Computed values

PBEsol gives MgMn2GeO6 in R3 (remark: not the ground state) a cell volume per atom of 9.9 Å^3/atom.

TPSS gives TaN in P6₃mc (remark: doubtful) a mean Fermi speed of 2.511 10⁵ m/s.

r²SCAN gives Ga₄BAs₄Sb in R3m a volumetric mass density of 5.328 g/cc, an avg. NN distance r_NN of 2.397 Å, a lattice constant a of 3.966 Å, a c of 48.81 Å and a ⟨d⟩ from the As site to its 4 NNs of 2.428 Å.

r²SCAN gives RbFeCl3 in Pm-3m a K_0 of 40 GPa.

r²SCAN gives Sn₂TiO₄ in P4₂/mbc (+3% [110] uniaxial strain) a hole conductivity effective mass (directional harmonic mean) of 0.932 m_0, an E_strained − E_unstrained of 4.507 meV per atom and a uniaxial stress (tension positive) of 3.296 GPa.

r²SCAN+D3(BJ) predicts that SnZnTe₂ in P3m1 has a K_0 of 25 GPa.

r²SCAN+D3(BJ) gives C₁₀H₆N₂O₄ in P-1 (under 4.5 GPa pressure) a cell volume per atom of 8.3 Å^3/atom. In the lab, C10H6N2O4 (P-1) at ambient pressure shows a volume of 10.78 Å³/atom (diffraction).

LDA+SOC gives Fe2Ni9As in P4/mmm a magnetization M of 0.81 μ_B/atom.